Simulation summary

With EAM (force field), we obtain for hcp nickel a shear modulus (Hill average) of 79.61 GPa, a Young's modulus (Hill average) of 205.1 GPa, an energy relative to the fcc structure of 20.44 meV/atom, a Poisson's ratio (Hill average) of 0.288, a longitudinal speed of sound in a polycrystal of 5.427 km/s and a transverse speed of sound in a polycrystal of 2.961 km/s. As measured, Ni (Fm-3m) has a shear modulus of 76 GPa (electroformed), a Young's modulus of 206 GPa (293 K) and a transverse speed of sound of 3000 m/s (298 K). As measured, Ni (fcc, Fm-3m) has a Poisson's ratio of 0.3 and a longitudinal speed of sound of 5777 m/s, or 5.777 km/s (polycrystal).
Calculations on HfSi5C6 (P3m1, no. 156) with GFN1-xTB (tight binding) yield a shear modulus (Hill average) of 43.39 GPa, a Young's modulus (Hill average) of 120.3 GPa, an elastic constant C11 of 342.6 GPa, an elastic constant C12 of 108.7 GPa and an elastic constant C13 of 80.60 GPa.
With PET-OMAD-S (machine-learned potential), we obtain for Hf2Si4C3Ge3 (P3m1, no. 156) (remark: without LO-TO splitting) a highest zone-center phonon frequency of 709 cm-1.
With PBE, we obtain for Cu2BiSbS4 (P21/m, no. 11) a formation energy of -0.26 eV/atom.
With r²SCAN+D3(BJ), we obtain for Hf2ZrTiO8 (C222) (+3.6% biaxial strain in the (001) plane, other dimensions held) an energy relative to the unstrained cell of 40.92 meV/atom and a mean in-plane stress, positive in tension of 12.77 GPa.
With vdW-DF-cx, we obtain for lead mercury telluride (PbHgTe2) (R-3m, no. 166) (at 3 GPa) a density of states within about 0.2 eV of the Fermi level of 0.302 states/eV per atom and a mean Fermi velocity of 6.753 10⁵ m/s.
Calculations on Na2TaNbSe6 (Fm-3m) (at 4 GPa) with PBEsol yield a volume of 24.2 Å³/atom.
Calculations on TaTiW2 intermetallic (F-43m, no. 216) with LDA yield a theoretical band gap of 0.00 eV.
Calculations on barium zirconium titanium oxide (Ba3ZrTi2O9) (Pmm2, no. 25) (at 1.5 GPa) with PBEsol (remark: doubtful) yield a hole mass (harmonic mean over directions) of 1.265 m_e.
With PBE0@PBE, we obtain for tungsten molybdenum telluride (WMoTe4) (P-6m2, no. 187) a theoretical smallest direct gap of 2.041 eV.
With PBE, we obtain for Be5S4Te (I-4m2, no. 119) a density of 3.122 g/cm³, a mean distance to the nearest neighbour of 2.161 Å, a lattice constant a of 3.572 Å, a lattice constant c of 25.08 Å and a mean distance from the Be site to its 4 nearest neighbours of 2.186 Å.
With PBE, we obtain for GeSi3 (P-4m2) a bulk modulus of 82 GPa.
With r²SCAN+D3(BJ), we obtain for AuGaSSe (Cm, no. 8) (-0.5% biaxial strain in the (001) plane) (remark: doubtful) a density of states within about 0.2 eV of the Fermi level of 0.088 states/eV per atom.
With PET-OMat-S (machine-learned potential), we obtain for huntite-type LaFe3B4O12 (remark: not the ground state) a volume of 10.6 Å³/atom. Measurements on LaFe3B4O12 (R32) find a volume of 10.09 Å³/atom (diffraction).
Calculations on strontium lanthanum tantalum oxide (Sr2LaTaO6) (R-3, no. 148) with SevenNet-l3i5 (machine-learned potential) yield a bulk modulus of 116 GPa.
Calculations on NiSbO3 (P4mm, no. 99) with LDA (remark: doubtful: it includes the strain energy of another functional's geometry) yield a formation energy of -1.22 eV/atom.
With PBEsol, we obtain for a sheet of TaSnSe4 (+1.5% uniaxial strain along a shortest lattice vector) a work function of 5.30 eV.
With PBE, we obtain for sodium tantalum niobium oxide (Na2TaNbO6) (P4/mmm, no. 123) a bulk modulus of 188 GPa.
With PBE+D3, we obtain for InBNP (P3m1) (at 4 GPa) a lowest optical phonon at the zone centre (negative if imaginary) of 129.0 cm⁻¹.
With PBE, we obtain for yttrium scandium gallium nitride (YSc2GaN4) (P4/mmm, no. 123) (on the lattice of YSc2InN4) a bulk modulus of 132 GPa.
With PBE, we obtain for GeSi2N4 (Imma) a lowest optical phonon at the zone centre (negative if imaginary) of 168.4 cm⁻¹.
Calculations on cadmium mercury zinc sulfide (CdHgZn2S4) (P3m1, no. 156) with PBEsol yield a hole mass (harmonic mean over directions) of 0.312 m_e.
Calculations on CdZnS2 (P-4m2) (at 4.5 GPa) with r²SCAN yield a volume of 21.1 Å³/atom.
With HSE06, we obtain for epsilon-tricobalt nitride a largest spin moment on one atom of 1.424 μB.